Calculated properties

compound, symmetry, system, observed, method, remark, result
AlAs3Ga4P2, No. 44, "+2.4% biaxial strain in (010), no Poisson relaxation", -, r2SCAN, -, calculated band gap 1.16 eV
VMoB2, Amm2, -, -, mBEEF, -, energy of formation -0.66 eV per atom
CIn2S, No. 115, -, -, r2SCAN, -, density 5.474 g/cm³; mean distance to the nearest neighbour 2.300 Å; lattice constant a 3.827 Å; lattice constant c 5.668 Å; mean distance from the In site to its 2 nearest neighbours 2.204 Å
CHP5O3, No. 9, -, -, evGW@r2SCAN, -, calculated smallest direct gap 2.252 eV
Fe4SSb4Se3, No. 1, under 20 GPa pressure, -, MS2, -, calculated band gap 0.81 eV
Ir2Ni, Pnma, -, -, vdW-DF-C09, -, density of states within about 0.4 eV of the Fermi level 1.379 states/eV per atom
AgAs4Hf2, No. 115, -, -, PET-MAD-S 1.6 (machine-learned potential), -, lowest optical phonon at the zone centre (negative if imaginary) 42.72 cm⁻¹
Ba2O6PbTi, No. 123, -, -, PBEsol, -, bulk modulus 143 GPa
Fe2Ni3Pd3, No. 47, biaxially strained by -3% in the (001) plane, -, r2SCAN+rVV10, -, "density of states within about 0.2 eV of the Fermi level 0.611 states/eV per atom; spin polarisation near the Fermi level -58.06 %; largest spin moment on one atom 3.392 μB; orbital moment of the most magnetic element 0.047 μB; energy relative to the unstrained cell 20.96 meV/atom; mean in-plane stress, positive in tension -9.480 GPa"
BCuRh2Sc, No. 123, -, -, PBEsol, -, volume 13.2 Å³ per atom
CoGa5LaNi, No. 12, -, -, r2SCAN, -, density 7.472 g/cm³; mean distance to the nearest neighbour 2.439 Å; lattice constant a 7.957 Å; lattice constant b 9.748 Å; lattice constant c 7.959 Å; β of the conventional cell 119.4 °
Cu2GeS2Se2Zn, No. 1, -, -, PBEsol, doubtful: the gap is so narrow that the bands may be inverted, hole mass (harmonic mean over directions) 0.187 m_e
WMo2CrC4, Cm, -, -, SCAN, doubtful: it includes the strain energy of another functional's geometry, energy relative to the Amm2 order -1.880 meV/atom
Pt7Y, No. 225, -, -, MN12-SX, doubtful, density of states within about 0.2 eV of the Fermi level 0.691 states/eV per atom
AuIn2Ni5, No. 139, in the CoNi5In2 lattice, -, optB88-vdW, -, net moment 0.04 μB per atom
Pb2GeO4 (lead orthogermanate), No. 26, -, -, vdW-DF-cx, -, calculated band gap 0.20 eV
ZnSnO3 (zinc metastannate), No. 155, in the ZnPbO3 lattice, -, SevenNet-l3i5 (machine-learned potential), -, elastic constant C44 24.73 GPa; Poisson's ratio (Hill average) 0.378; longitudinal speed of sound in a polycrystal 4.611 km/s; transverse speed of sound in a polycrystal 2.041 km/s; elastic Debye temperature 291.8 K
AgFeBr2I2, C2, -, -, HSE06, doubtful, mean electron mass 5.04 electron masses
Mo3Se6TaTe2, No. 156, -, -, r2SCAN+D3(BJ), -, lattice constant a 3.395 Å; lattice constant c 26.48 Å; density 7.524 g/cm³; mean distance to the nearest neighbour 2.580 Å
AlAuBa, No. 62, -, -, WC, doubtful: it includes the strain energy of another functional's geometry, energy of formation -0.55 eV per atom
O6Sr2TaZr, No. 148, -, -, OFR2, -, density of states within about 0.2 eV of the Fermi level 0.214 states/eV per atom
monoclinic hafnia, No. 14, -, volume 11.53 Å³/atom (diffraction), PBEsol, -, volume 11.3 Å³ per atom
Au6InSn, Cmmm, -, -, r2SCAN, -, density of states within about 0.2 eV of the Fermi level 0.346 states/eV per atom
MoNb4Ta2, No. 12, -, -, AM05, -, density of states within about 0.2 eV of the Fermi level 1.152 states/eV per atom